Hf3S4Se2, two-dimensional crystal by PBEsol => electron affinity 5.15 eV
GaVC2 in Cm by BLYP => calculated widest band gap in the vicinity of the Fermi level 0.299 eV, calculated highest occupied to lowest unoccupied eigenvalue gap 0.299 eV
Ni2In3 in P-3m1, (10-10) surface, 7.7 Å film by PBE => surface energy 1.12 J m⁻²
CoFe intermetallic in Pm-3m, (110) surface plane, 5.9 Å thick film by r2SCAN => magnetization M 2.32 μ_B/atom
alpha-SeSn, two-dimensional crystal, number of layers: 1 by rev-vdW-DF2 => VBM depth below vacuum 4.50 eV; vs lab value: SeSn (orthorhombic (GeS-type, Pnma)): ionisation energy = 4.92 eV ((100) face, XPS secondary cut-off)
LaY2LuO6 in P3m1 by RPBE => calculated min. direct gap 4.252 eV
CaSeO4 in I41/a, N substituting for O, 1 in 16 by r2SCAN => substitution energy 4.62 eV
scandium gallium nitride (Sc2GaN3) in I4/mmm, (001) surface plane, 6.6 Å thick film by MACE-MPA-0 (machine-learned potential) => surface energy 1.10 J m⁻²